Simulation summary

r²SCAN+D3(BJ) predicts that C10H8Br2Fe (space group P21) (at 3 GPa) has a cell volume per atom of 10 A^3/atom. Experiment gives C10H8Br2Fe (P21) at ambient pressure a volume of 11.53 Å³/atom (100 K, diffraction).
DFT (PBEsol) predicts that LaVNO (space group No. 123) has a formation energy from the elements of -1.4 eV/atom.